Simulation summary

When barium lead tin oxide (BaPb$_{2}$Sn$_{3}$O$_{9}$) (P4/mmm) is calculated with r2SCAN+rVV10, the mean electron mass is 0.25 m_e.

When rubidium tantalum niobium sulfide (Rb$_{2}$TaNbS$_{6}$) (Fm$\bar{3}$m) is calculated with PET-MAD-S 1.6+D3(BJ) (machine-learned potential), the energy of formation is -1.29 eV/atom.

When Cr4Ti2Si5 (Ibam) is calculated with PBE, the energy of formation is -0.56 eV/atom.

When intermetallic ReGa$_{2}$ (P6$_{3}$/mmc) is calculated with r2SCAN, the energy of formation is 0.30 eV/atom.

When barium hafnium titanium oxide (BaHfTi$_{2}$O$_{7}$) (Imma) (at a pressure of 8 GPa) is calculated with r2SCAN (remark: doubtful: the result may have an error that comes from the set-up or the analysis), the hole mass (harmonic mean over directions) is 0.710 m_e.

We ran PBE+U on rubidium potassium nickel fluoride (Rb$_{2}$KNi$_{3}$F$_{9}$) (P4/mmm) and found that its energy of formation is -2.65 eV/atom.

When copper indium gallium oxide (Cu$_{2}$InGaO$_{4}$) (P$\bar{3}$m1) is calculated with AM05+U, the elastic constant C33 is 394.9 GPa, the elastic constant C44 is 19.64 GPa, the Poisson's ratio (Hill average) is 0.366, the longitudinal speed of sound in a polycrystal is 5.542 km/s, the transverse speed of sound in a polycrystal is 2.547 km/s and the elastic Debye temperature is 370.1 K.

We ran PET-OMAD-S (machine-learned potential) on SnPtS$_{2}$Te$_{2}$ (P2/m) ((001) plane strained biaxially by -0.75%) and found that its volume is 23.4 Å³/atom.

We ran PET-OMat-S (machine-learned potential) on ordered Cd$_{0.5}$Zn$_{0.5}$Te (P$\bar{4}$m2) and found that its bulk modulus is 38 GPa.

When Ge$_{2}$V$_{3}$O$_{8}$ (P2$_{1}$/c) is calculated with PBE+U, the net moment is 0.54 μB/atom.

We ran r2SCAN on Heusler MgNi$_{2}$In (Fm$\bar{3}$m) and found that its volume is 14.3 Å³/atom.

We ran PBEsol on BiInH6 (I4/mmm) and found that its calculated band gap is 0.00 eV.

We ran r2SCAN on ordered Hf$_{0.5}$Ti$_{0.5}$C (P4/mmm) and found that its energy of formation is -1.05 eV/atom.

When marcasite-type OsAs$_{2}$ is calculated with LAK, the calculated smallest direct gap is 1.230 eV.

When hafnium platinum sulfide (HfPtS$_{4}$) (P2/m) (uniaxially strained by -1.6% along [001]) is calculated with PBE+D3(BJ), the volume is 19.6 Å³/atom.

We ran vdW-DF2 on AgH$_{4}$BiO$_{4}$ (P2/m) and found that its calculated smallest direct gap is 1.097 eV.

Measurements on unstrained LuIn3 (AuCu3 type, Pm-3m) find a band gap of 0 eV (a metal, no gap). When LuIn3 (Pm-3m) (-2.4% biaxial strain in the (001) plane) is calculated with PBE+D3, the calculated band gap is 0.00 eV.

When Ge$_{3}$C$_{5}$ (P$\bar{4}$3m) is calculated with SevenNet-0 (machine-learned potential) (remark: without LO-TO splitting), the top optical phonon is 925 cm-1.

When intermetallic NbWMo$_{2}$ (Pm) ((001) plane strained biaxially by +3%) is calculated with PBE, the lattice constant a is 5.482 Å, the lattice constant b is 4.662 Å, the lattice constant c is 5.397 Å, the density is 11.48 g/cm³, the mean distance to the nearest neighbour is 2.695 Å and the shortest distance from Nb to its first shell of neighbours is 2.690 Å.

When gallium aluminum sulfide (GaAlS$_{3}$) (Pmn2$_{1}$) is calculated with PBEsol, the lowest optical phonon at the zone centre (negative if imaginary) is -80.29 cm⁻¹.

When intermetallic InBi (Pmmn) ((001) plane strained biaxially by -1%) is calculated with PBEsol (remark: without LO-TO splitting), the top optical phonon is 124 cm-1.

We ran PBEsol on HfNbO₆Pb₂ (P4/mmm, tetragonal) and found that its energy of formation is -2.35 eV/atom.

When LaNbO4 (monoclinic fergusonite, C2/c) is measured, the band gap is 4.35 eV (powder, UV-vis diffuse reflectance). When lanthanum niobium oxide (LaNbO$_{4}$) (Cmmm) is calculated with GW (G0W0 from PBEsol), the calculated smallest direct gap is 3.889 eV.

When indium gallium telluride (InGaTe$_{3}$) (P6$_{3}$/mmc) is calculated with PBEsol, the energy of formation is -0.07 eV/atom.

When ordered In$_{0.75}$Al$_{0.25}$As (Cm) is calculated with PBE0, the calculated band gap is 1.62 eV.

In the lab, Ir3Si (I4/mcm) shows a formation enthalpy of -36.7 kcal/mol (298 K). When iridium silicide (Ir$_{3}$Si) (Pm$\bar{3}$m) is calculated with SevenNet-l3i5 (machine-learned potential), the energy of formation is -0.21 eV/atom.

We ran PBE+D3(BJ) on W$_{2}$V$_{2}$S$_{5}$Te$_{3}$ (Cm) ((100) plane strained biaxially by +1.2%) and found that its calculated band gap is 0.00 eV.

When LiErSe2 (R-3m) (+2.4% biaxial strain in the (0001) plane, other dimensions held) is calculated with PBE+U, the net moment is 0.75 μB/atom.

We ran PBEsol on CaBrCl (P2/m) and found that its hole mass (harmonic mean over directions) is 2.053 m_e.

When Na$_{2}$HCl (R$\bar{3}$m) ((0001) plane strained biaxially by +1%) is calculated with HSE06@PBE, the calculated band gap is 5.03 eV.

We ran WC on intermetallic PdCo$_{2}$Ni (P4/mmm) and found that its density of states within about 0.2 eV of the Fermi level is 1.290 states/eV per atom, its mean Fermi velocity is 2.823 10⁵ m/s, its spin polarisation near the Fermi level is -74.65 % and its largest spin moment on one atom is 1.834 μB.

As measured, NiTa2O6 (P42/mnm) has a volume of 11.33 Å³/atom (diffraction). We ran PBE on NiTa2O6 (P42/mnm) and found that its volume is 11.6 Å³/atom.